The (010) surface of HfZrO4 (P21/m) (5.4 Å film) was studied in LAK, where its CBM depth below vacuum equals 2.44 eV. Within SevenNet-l3i5+D3(BJ) (machine-learned potential), a 2D sheet of Mg2BrCl3 (C2/m, No. 12) (2 layers) is found to have a cleaving energy of 0.18 J/m2. a (10-10)-oriented Ag3Li surface (P63/mmc, No. 194) (9.8 Å film) was studied in PBEsol (remark: doubtful), where its DOS(EF) equals 0.323 states/eV per atom. Within LDA, a 2D sheet of B3P2N (Cmcm, No. 63) (2 layers) is found to have a CBM depth below vacuum of 4.49 eV. MoW3Se4Te2S2 (Pm, No. 6) was studied in PBE+D3(BJ), where its E_f equals -0.56 eV per atom. The (11-20) surface of AuCu3 (R-3m) (4.0 Å film) was studied in PBEsol (remark: doubtful: the k-mesh, or the interpolation on it, may be too coarse), where its workfunction equals 4.73 eV. Within PET-OMat-S (machine-learned potential), Ti3Cr2MoN6 (P-6) is found to have a c44 of 115.4 GPa, a maximum phonon frequency at Γ (simulation cell) of 699.9 1/cm and an energy relative to the composition-weighted average of TiMoN2 and TiCrN2 in their P-6 forms of -5.621 meV/atom. Cr2W2P3N (P3m1, No. 156) was studied in PET-OMat-S (machine-learned potential), where its Debye temperature derived from elastic moduli equals 473.9 K. NiCo3O6 (R3, No. 146) was studied in r²SCAN, where its calculated E_gap equals 0.00 eV. Within r²SCAN, Y_Zn in wurtzite zinc monoxide (1 in 18) is found to have a calculated largest gap near EF of 1.314 eV and a calculated gap between the highest occupied and lowest unoccupied levels of 0.000 eV. In experiments on undoped ZnO (hexagonal, P63mc), the band gap is 3.35 eV. a (001)-oriented orthorhombic manganese monophosphide surface (5.8 Å film) was studied in PBE, where its workfunction equals 5.02 eV. Within PBE+D3(BJ), Vac_S^0 (site 3 of 3) in VMoS3Se (P3m1, No. 156) (24-atom cell) is found to have a mean radial shift ⟨Δr⟩ of the defect's first neighbours (negative if inward) of -0.022 Å and a max. displacement of host atoms of 0.033 Å. WMoSi4 (Cmme) was studied in PBE, where its D(E) averaged from about 0.4 eV below to about 0.4 eV above EF equals 0.120 states/eV per atom. The (110) surface of HfFeSe (F-43m) (6.1 Å film) was studied in PBEsol (remark: doubtful), where its average nearest-neighbour interatomic distance equals 2.399 Å, its distance between the top and bottom atomic planes of the slab equals 4.083 Å and its minimum nearest-neighbour distance equals 2.369 Å. V_Zr^0 in ZrHf2Se6 (P-3m1, No. 164) (36-atom cell) was studied in PBE+D3(BJ), where its mean radial shift ⟨Δr⟩ of the defect's first neighbours (negative if inward) equals -0.078 Å and its max. displacement of host atoms equals 0.091 Å. Within r²SCAN+rVV10, S_N (next to 6 Sc) in InSc2N3 (P-3m1, No. 164) (1 in 12) is found to have a substitution energy of 1.54 eV. As substituting for S in a sheet of GeS (1 in 16) was studied in PBE, where its substitution energy equals 1.55 eV. Within PBEsol, a (010)-oriented NiPdGe2 surface (Pmc21, No. 26) (6.0 Å film) is found to have a γ_surf of 1.66 J/m2. Within PBEsol, Br_S (site 1 of 2) in Hg2SSe (P3m1, No. 156) (1 in 8) is found to have a substitution energy of -0.24 eV. Al6TiPt2 (C2/m, No. 12) was studied in PBE, where its D(E) averaged from about 0.4 eV below to about 0.4 eV above EF equals 0.604 states/eV per atom. Within HSE06@PBE, ferroelectric lithium metaniobate (R3c, No. 161) is found to have a calculated E_gap of 5.46 eV. Experimentally, it has a band gap of 4.0 eV (approximate value). Within PBEsol, Mn8ZrHf3 (P3m1, No. 156) is found to have an E_f of -0.29 eV per atom. Within r²SCAN, GaInPSb (Pmm2, No. 25) is found to have a length of lattice vector a of 4.206 Å, a lattice constant b of 4.267 Å and a unit-cell parameter c of 6.058 Å. V_Al^0 in Al2Sc3N5 (C2/m, No. 12) (30-atom cell) was studied in PBEsol, where its calculated largest gap near EF equals 0.657 eV and its calculated gap between the highest occupied and lowest unoccupied levels equals 0.000 eV. Ni3Sb (Pmmn, No. 59) was studied in PET-OMat-S (machine-learned potential), where its atomic volume equals 12.9 Å³/atom. In experiments on it, the volume is 13.02 Å³/atom (diffraction). Within r²SCAN, Ge7Si5 (R3, No. 146) is found to have a length of lattice vector a of 6.788 Å and a unit-cell parameter c of 19.43 Å. a (110)-oriented LiGe2N3 surface (Cmc21, No. 36) (9.6 Å film) was studied in HSE06+D3(BJ), where its CBM depth below vacuum equals 2.70 eV. Br_S (next to 3 Mo) in MoWS2Te2 (P3m1, No. 156) (1 in 8) was studied in rev-vdW-DF2, where its calculated gap between the highest occupied and lowest unoccupied levels equals 0.000 eV. Within PBEsol, NbTiHfN3 (Imm2, No. 44) is found to have a D(E) averaged from about 0.2 eV below to about 0.2 eV above EF of 0.370 states/eV per atom. A (100) slab of WTa (about 11 Å thick) was studied in rev-vdW-DF2, where its D(E) averaged from about 0.2 eV below to about 0.2 eV above EF equals 0.954 states/eV per atom. Within PW91, a (100)-oriented Cr2PAs surface (Pmn21, No. 31) (9.3 Å film) (remark: doubtful: it includes the strain energy of another functional's geometry) is found to have a γ_surf of 1.76 J/m2. A 2D sheet of BP (boron monophosphide) was studied in GFN1-xTB (tight binding), where its maximum phonon frequency at Γ (simulation cell) equals 908.2 1/cm.